Simulation summary

trigonal lithium yttrium copper phosphide (LiYCu$_{2}$P$_{2}$) (space group P$\bar{3}$m1, trigonal) / PET-MAD-S 1.6 (machine-learned potential) / ΔH$_{f}$ -0.9 eV atom⁻¹
MnVRh2 (space group P4/mmm), 1 + 1 superlattice / MACE-MPA-0 (machine-learned potential) (remark: not the ground state) / ΔH$_{f}$ -0.3 eV atom⁻¹
monoclinic iridium rhodium silicide (IrRhSi$_{2}$) (space group P2$_{1}$/m, monoclinic), 1 + 1 superlattice / GGA-PBEsol / ΔH$_{f}$ -0.8 eV atom⁻¹
trigonal yttrium lutetium nickel antimonide (YLuNi$_{4}$Sb$_{2}$) (space group P$\bar{3}$m1, trigonal), 2 + 2 superlattice / r²SCAN / ΔH$_{f}$ -0.6 eV atom⁻¹
orthorhombic RhPt$_{2}$Al$_{2}$ intermetallic (space group Cmmm, orthorhombic) / GGA-PBEsol / ΔH$_{f}$ -0.9 eV atom⁻¹
V2Cr2GaSnC2 (space group P-3m1), 2 + 2 superlattice / MS-B86bl (remark: doubtful: it includes the strain energy of another functional's geometry) / ΔH$_{f}$ -0.2 eV atom⁻¹
rhombohedral Lu$_{2}$SbAs (space group R$\bar{3}$m, rhombohedral) / AM05 (remark: doubtful: it includes the strain energy of another functional's geometry) / ΔH$_{f}$ -1.2 eV atom⁻¹
monoclinic palladium copper telluride (PdCuTe$_{4}$) (space group P2/m, monoclinic) / rSCAN (remark: doubtful: it includes the strain energy of another functional's geometry) / ΔH$_{f}$ -0.2 eV atom⁻¹
hexagonal palladium platinum germanide (PdPtGe) (space group P6$_{3}$mc, hexagonal) / PET-OMat-S (machine-learned potential) / ΔH$_{f}$ -0.5 eV atom⁻¹
TaNbRu2Co2Pt2 (space group Pmmm), 1 + 1 superlattice / HSE06 (remark: doubtful: it includes the strain energy of another functional's geometry) / ΔH$_{f}$ -0.4 eV atom⁻¹
A15 Nb$_{3}$Sn (space group Pm$\bar{3}$n, cubic) / r²SCAN+D3(BJ)-ATM / ΔH$_{f}$ -0.2 eV atom⁻¹; vs experiment: NbSn0.3333 (alloy, Pm-3n): formation enthalpy -21.59 kJ/mol (298 K, Knudsen effusion mass spectrometry at high temperature)
Cr3Mo3Ge2 (space group R32), 1 + 1 superlattice / r²SCAN+rVV10 / ΔH$_{f}$ 0.0 eV atom⁻¹
orthorhombic hafnium zirconium titanium nitride (Hf$_{4}$ZrTiN$_{2}$) (space group Cmmm, orthorhombic), 1 + 1 superlattice / GGA-PBEsol / ΔH$_{f}$ -1.0 eV atom⁻¹
tetragonal scheelite BiVO$_{4}$ (space group I4$_{1}$/a, tetragonal) / WC (remark: doubtful: it includes the strain energy of another functional's geometry) / ΔH$_{f}$ -2.0 eV atom⁻¹
tetragonal HfZrNi$_{2}$Au$_{2}$Si$_{4}$ (space group P$\bar{4}$m2, tetragonal), 2 + 2 superlattice / r²SCAN / ΔH$_{f}$ -0.5 eV atom⁻¹
orthorhombic NbW$_{3}$ intermetallic (space group Immm, orthorhombic) / HSE06 / ΔH$_{f}$ -0.1 eV atom⁻¹
orthorhombic barium strontium copper oxide (BaSrCuO$_{3}$) (space group Pmmm, orthorhombic), 1 + 1 superlattice / GGA-PBEsol / ΔH$_{f}$ -2.1 eV atom⁻¹
hexagonal palladium platinum telluride (PdPtTe$_{2}$) (space group P$\bar{6}$m2, hexagonal), 4 + 4 superlattice / rev-vdW-DF2 (remark: doubtful: it includes the strain energy of another functional's geometry) / ΔH$_{f}$ -0.2 eV atom⁻¹
orthorhombic hafnium titanium aluminum nitride (HfTi$_{2}$AlN) (space group Cmcm, orthorhombic) / r²SCAN+SOC (remark: doubtful: it includes the strain energy of another functional's geometry) / ΔH$_{f}$ -1.1 eV atom⁻¹
cubic PtIn$_{2}$ intermetallic (space group Fm$\bar{3}$m, cubic) / BLYP (remark: doubtful: it includes the strain energy of another functional's geometry) / ΔH$_{f}$ -0.4 eV atom⁻¹
HfTiC (space group R-3m), 2 + 2 superlattice / PET-OMAD-S (machine-learned potential) / ΔH$_{f}$ -0.7 eV atom⁻¹
orthorhombic Co$_{3}$Ni$_{3}$Pt$_{2}$ intermetallic (space group Pmmn, orthorhombic), 2 + 2 superlattice / HSE06 (remark: doubtful: it includes the strain energy of another functional's geometry) / ΔH$_{f}$ -0.2 eV atom⁻¹
hexagonal scandium niobium nitride (ScNbN$_{2}$) (space group P6$_{3}$/mmc, hexagonal) / GGA-PBEsol / ΔH$_{f}$ -1.9 eV atom⁻¹
YAgO2 (space group P63/mmc) / GGA-PBEsol / ΔH$_{f}$ -2.3 eV atom⁻¹
Po$_{3}$Bi$_{2}$, ultrathin sheet / r²SCAN+D3(BJ) / ΔH$_{f}$ -0.1 eV atom⁻¹
tetragonal CaLaTeSe (space group P4mm, tetragonal), 4 + 4 superlattice / PET-OMAD-S (machine-learned potential) / ΔH$_{f}$ -1.7 eV atom⁻¹
tetragonal CaAu$_{3}$Ga intermetallic (space group I4mm, tetragonal) / AM05 (remark: doubtful: it includes the strain energy of another functional's geometry) / ΔH$_{f}$ -0.4 eV atom⁻¹
tetragonal Nb$_{2}$Ru$_{4}$TiAl intermetallic (space group P4/mmm, tetragonal), 1 + 1 superlattice / PET-OMat-S (machine-learned potential) / ΔH$_{f}$ -0.5 eV atom⁻¹
trigonal MnSeS (space group P$\bar{3}$m1, trigonal), 4 + 4 superlattice / mBEEF (remark: doubtful: it includes the strain energy of another functional's geometry) / ΔH$_{f}$ -0.6 eV atom⁻¹
tetragonal V$_{2}$FeRu intermetallic (space group P4/mmm, tetragonal), 1 + 1 superlattice / GGA-PBEsol / ΔH$_{f}$ -0.2 eV atom⁻¹
tetragonal SrGeN (space group P4/nmm, tetragonal) / r²SCAN / ΔH$_{f}$ -0.7 eV atom⁻¹
ScInNb2O8 (space group P21), 2 + 2 superlattice / WC (remark: doubtful: it includes the strain energy of another functional's geometry) / ΔH$_{f}$ -2.7 eV atom⁻¹